Calculated properties

DFT (LDA) gives Al1 Ga3 N3 Sb1 in Pmm2, #25 a density of states within about 0.2 eV of the Fermi level of 0.189 states/eV per atom.
LAK gives CuSbSe2 in R3m (at 2 GPa) a density of states within about 0.2 eV of the Fermi level of 0.405 states/eV per atom and a mean Fermi velocity of 4.000 10⁵ m/s.
DFT-PBE predicts that ordered TiSi0.5Ge0.5 in C2/m, #12 ((001)-plane biaxial strain: +2%) has a density of states within about 0.2 eV of the Fermi level of 0.608 states/eV per atom, an energy relative to the unstrained cell of 7.579 meV/atom and a mean in-plane stress, positive in tension of 3.823 GPa.
DFT (LDA) gives Al1 Au1 Ga1 in F-43m, #216 a density of states within about 0.2 eV of the Fermi level of 0.286 states/eV per atom, a mean Fermi velocity of 11.69 10⁵ m/s, a shear modulus (Hill average) of 31.03 GPa, a Young's modulus (Hill average) of 85.42 GPa, an elastic constant C11 of 141.1 GPa and an elastic constant C12 of 102.0 GPa.
DFT-PBEsol predicts that ordered Hf0.5Ti0.5VN2 in P2/m, #10 (under biaxial strain of +3% in the (001) plane, other dimensions fixed) has a density of states within about 0.2 eV of the Fermi level of 0.574 states/eV per atom, an energy relative to the unstrained cell of 34.62 meV/atom and a mean in-plane stress, positive in tension of 18.60 GPa.
DFT-PBE gives Pd in Fm-3m, #225 a density of states within about 0.2 eV of the Fermi level of 2.245 states/eV per atom, a mean Fermi velocity of 2.794 10⁵ m/s, a shear modulus (Hill average) of 43.54 GPa, a Young's modulus (Hill average) of 120.3 GPa, an elastic constant C11 of 202.2 GPa and an elastic constant C12 of 153.3 GPa. In the lab, Pd (Fm-3m) shows a shear modulus of 44 GPa (ultrasonic pulse-echo overlap), a Young's modulus of 123 GPa (polycrystal, 293 K), a C11 of 227.1 GPa (single crystal, 300 K) and a C12 of 176 GPa (cubic, single crystal, 298 K, adiabatic).
DFT-PBE predicts that a 2D sheet of Fe1 I2 has a density of states within about 0.2 eV of the Fermi level of 1.083 states/eV per atom, a spin polarisation near the Fermi level of -99.96 % and a largest spin moment on one atom of 3.454 μB.
DFT-PBEsol gives C1 Cr1 N1 Ru1 in P-6m2, #187 (fixed RuMoCN cell) (remark: doubtful) a density of states within about 0.2 eV of the Fermi level of 0.727 states/eV per atom.
DFT (LDA) gives Ba1 O2 S1 Sn1 in P4/mmm, #123 (external pressure of 3 GPa) (remark: doubtful) a density of states within about 0.2 eV of the Fermi level of 0.091 states/eV per atom.
vdW-DF-cx gives Ga1 In1 N1 Sb1 in Cm, #8 (remark: doubtful) a density of states within about 0.2 eV of the Fermi level of 0.238 states/eV per atom.
SCAN gives Zr2CSn MAX phase (under biaxial strain of +1.5% in the (0001) plane, other dimensions fixed) a density of states within about 0.2 eV of the Fermi level of 0.372 states/eV per atom.
vdW-DF-cx gives Cu1 Mo3 in R-3m, #166 a density of states within about 0.2 eV of the Fermi level of 1.032 states/eV per atom.